## Ge2 Os1 (space group C2/m)
r2SCAN meta-GGA results
G: 119 GPa
tensile modulus: 293 GPa

## ordered Hf0.75Ti0.25NiGe (space group I-42m), (103)-oriented surface, nonmagnetic calculation
r2SCAN meta-GGA results
remark: may be polar
surface energy per unit area: 2.45 J/m^2

## Ga2 In1 P3 (space group Imm2)
r2SCAN+rVV10 results
bulk elastic modulus: 83 GPa

## O8 P2 Zn3 (space group P2_1/c)
r2SCAN meta-GGA results
atomic volume: 11.2 A^3/atom
measured: O8 P2 Zn3 (C2/c): volume 12.80 Å³/atom (diffraction)

## ordered Ta3Ga0.5Al1.5 (space group Amm2)
r2SCAN meta-GGA results
calculated energy gap: 0.00 eV

## N1 Nb1 O3 Ti1 (space group P2_1)
r2SCAN meta-GGA results
crystallographic density D_x: 5.47 g/cm^3
energy above the convex hull of competing phases: 54 meV/atom
cohesive energy E_c: 6.67 eV/atom

## ordered BeSe0.5S0.5 (space group I-42d)
HSE06 hybrid DFT results
calculated energy gap: 3.68 eV

## Hf6 N2 O1 (space group P-31m)
Eliashberg theory (on r2SCAN's linear response, with PBEsol's spin-orbit correction) results
Sommerfeld coefficient γ (r2SCAN, SOC-corrected where applicable): 22.45 mJ/(mol K²)
anisotropic Eliashberg T_c (r2SCAN, with any spin-orbit correction): 4.2 K
electron-phonon coupling strength: 0.63
T_c from the isotropic Eliashberg equations using r2SCAN with any SOC correction applied: 3.7 K
r2SCAN Fermi-surface spread of the superconducting gap Δ_k, including any spin-orbit correction: 44 %
r2SCAN London penetration depth λ_L in the clean limit, including any SOC correction: 108 nm

## Fe2AlGe2 (space group P-4c2), (001) surface
r2SCAN meta-GGA results
work function φ: 4.54 eV

## Ni1 Os3 Sc2 (space group R-3m)
r2SCAN meta-GGA results
G: 82 GPa
tensile modulus: 220 GPa

## O1 Sn1 (space group R3)
r2SCAN+rVV10 results
calculated minimum direct band gap: 2.08 eV
measured: O1 Sn1 (P4/nmm): smallest direct gap 2.5 eV

## Ge1 Mg1 O3 (space group R-3), temperature: 300
Boltzmann equation in PET-MAD, on a structure that the potential relaxed and DFT didn't results
off-diagonal share of the lattice thermal conductivity at 300 K in an MLIP-based BTE calculation: 2.52 %
4-phonon scattering normalised by total scattering for heat-transporting modes at 300 K (phonon Boltzmann equation, MLFF): 2.9 %
Λ at κ_cum/κ_L = 0.5 (MLP-based phonon BTE, 300 K): 51.8 nm
κ_L along a at 300 K (MLIP, BTE): 16.82 W/(m K)
b-axis lattice thermal conductivity at 300 K (machine-learned interatomic potential, phonon BTE): 16.82 W/(m K)
c-axis κ_lat at 300 K from Boltzmann transport with a machine-learned force field: 13.79 W/(m K)

## As1 Br1 Te1 (space group R3m)
HSE06+D3 results
calculated minimum direct band gap: 1.51 eV
calculated E_gap with SO coupling: 1.23 eV
crystallographic density D_x: 5.72 g/cm^3
energy above the convex hull of competing phases: 7 meV/atom

## Ca1 Rh2 Si2 (space group I4/mmm), (105)-oriented surface
DFT (PBEsol) results
surface energy per unit area: 1.56 J/m^2

## Se7 Ti1 (space group P2_1/m), (100)-oriented surface
r2SCAN+D4 results
work function φ: 4.95 eV

## C31 Si29 (space group Cm)
r2SCAN meta-GGA results
bulk elastic modulus: 230 GPa